Calculated properties

At the PBEsol level, HfTiSi (Cmcm) shows a V/N of 17 Å³/atom.
According to MACE-MPA-0 (machine-learned potential), Na5InSe2S2 (P2_1) has a V/N of 26 Å³/atom.
At the PBE level, Al8As3PSb4 (I-4m2) shows a V/N of 26 Å³/atom.
At the PET-MAD-S 1.6 (machine-learned potential) level, maslovite (PtBiTe) shows a V/N of 25 Å³/atom.
At the PBE level, WHfO4 (Pmmm) shows a V/N of 12 Å³/atom.
According to SevenNet-l3i5 (machine-learned potential), SnSiO4 (Cmmm) has a V/N of 10 Å³/atom.
According to PBE, InGaBi2 (R-3m) has a V/N of 29 Å³/atom.
At the PBE level, VCoCuAl (P4mm) shows a V/N of 12 Å³/atom.
Experimentally, GeS (Pnma) has a volume of 20.48 Å³/atom (diffraction). At the rev-vdW-DF2 level, orthorhombic GeS (Pnma) shows a V/N of 21 Å³/atom.
At the PBE level, W3SiC4 (P-43m) shows a V/N of 13 Å³/atom.
According to PET-OMat-S+D3(BJ) (machine-learned potential), SnPtS2Se2 (Pm) has a V/N of 21 Å³/atom.
When AgF (Fm-3m) is measured, the volume is 14.89 Å³/atom (diffraction). At the PET-MAD-S 1.6 (machine-learned potential) level, B1 silver fluoride shows a V/N of 15 Å³/atom.
According to MACE-MPA-0 (machine-learned potential), RhCo4 (Immm) has a V/N of 12 Å³/atom.
At the r²SCAN level, Sc2TaNbN4O2 (Amm2) shows a V/N of 16 Å³/atom.
In the lab, Si (Fd-3m) shows a volume of 20.02 Å³/atom (298 K, diffraction). According to WC, Si (silicon) has a V/N of 20 Å³/atom.
Measurements on LiNi2Sn (Fm-3m) find a volume of 13.25 Å³/atom (diffraction). According to r²SCAN, Heusler LiNi2Sn has a V/N of 13 Å³/atom.